Calculated properties

compound & symmetry & system & measured & method & remark & result \\
\hline
GeSb2Te4 & - & Pb substituting for Sb (site 2 of 2) in a sheet, 12.5% Pb & - & r²SCAN & doubtful & total magnetic moment per cell 0.332 μB; largest atomic spin magnetic moment 0.032 μB \\
ruthenium monoaluminide & P2_13 & (001) surface, 9.5 Å film & bulk RuAl (Pm-3m): band gap = 0 eV (metallic, no gap) & GGA-PBEsol & - & calculated band-gap energy 0.0 eV \\